Calculated properties

Q: What does LDA give for Na₂ScTlCl₆ (R3)?
A: The calculated widest gap in the density of states around EF is 3.223 eV and the calculated energy gap between occupied and unoccupied states is 3.223 eV.

Q: What does HSE06 give for an arsenic dopant on an aluminum site (As_Al) in beta-Al₂TiO₅ (Cmcm) (sublattice concentration 1/12)?
A: The calculated widest gap in the density of states around EF is 2.720 eV and the calculated energy gap between occupied and unoccupied states is 2.720 eV.

Q: What does HSE06 give for a germanium dopant on an aluminum site (Ge_Al) in AlB₂As₃ (I-4m2) (sublattice concentration 1/9)?
A: The calculated widest gap in the density of states around EF is 0.971 eV and the calculated energy gap between occupied and unoccupied states is 0.000 eV.

Task: estimate the optB88-vdW result for a neutral scandium self-interstitial (Scᵢ) in ScPbIO₆ (P312) (supercell of 27 atoms).
Answer: calculated widest gap in the density of states around EF 0.892 eV and calculated energy gap between occupied and unoccupied states 0.135 eV

Q: What does HSE06 give for a gallium dopant on a magnesium site (Ga_Mg) in MgAg₂GeO₄ (I-4) (sublattice concentration 1/4)?
A: The calculated widest gap in the density of states around EF is 1.681 eV and the calculated energy gap between occupied and unoccupied states is 0.000 eV.

Q: What does HSE06 give for beta-HgS?
A: The calculated widest gap in the density of states around EF is 0.379 eV and the calculated energy gap between occupied and unoccupied states is 0.379 eV.
In the lab, HgS (F-43m) shows an optical gap of 0.54 eV (film, absorption edge from transmission and reflection).

Q: What does HSE06 give for a gold dopant on a gallium site (Au_Ga) in 2H-GaAs (sublattice concentration 1/18)?
A: The calculated widest gap in the density of states around EF is 0.841 eV and the calculated energy gap between occupied and unoccupied states is 0.000 eV.
In experiments on GaAs (phase not stated), the band gap is 1.42 eV (approximate, undoped).

Task: estimate the TASK result for Hg substituting for Cd in Ag2CdSiS4 (Pmn21) (1 in 4).
Answer: calculated widest gap in the density of states around EF 2.039 eV and calculated energy gap between occupied and unoccupied states 2.039 eV
In experiments on undoped Ag2CdSiS4 (Pmn21), the band gap is 2.56 eV (powder, diffuse reflectance).

Task: estimate the DSH result for a neutral Li interstitial in cubic CdO2 (Pa-3) (24-atom cell).
Answer: calculated widest gap in the density of states around EF 3.660 eV, calculated energy gap between occupied and unoccupied states 3.660 eV, net spin magnetic moment per cell 1 μB and maximum local spin moment 0.521 μB

Task: estimate the PBEsol+D3 result for a neutral vacancy on the sulfur sublattice (V_S) (next to 4 Cd) in MgCd₃S₃Se (Cm) (supercell of 48 atoms).
Answer: calculated widest gap in the density of states around EF 1.548 eV and calculated energy gap between occupied and unoccupied states 1.548 eV

Task: estimate the DD-RSH-CAM result for a copper dopant on a magnesium site (Cu_Mg) (next to 4 Se) in Mg₂Zn₃SSe₄ (Imm2) (sublattice concentration 1/10) (remark: doubtful).
Answer: calculated widest gap in the density of states around EF 3.399 eV

Q: What does PBEsol give for an arsenic dopant on a sulfur site (As_S) (next to 1 Hf and 2 Zr) in HfZr₃S₄Se₄ (P3) (sublattice concentration 1/12)?
A: The calculated widest gap in the density of states around EF is 0.384 eV and the calculated energy gap between occupied and unoccupied states is 0.000 eV.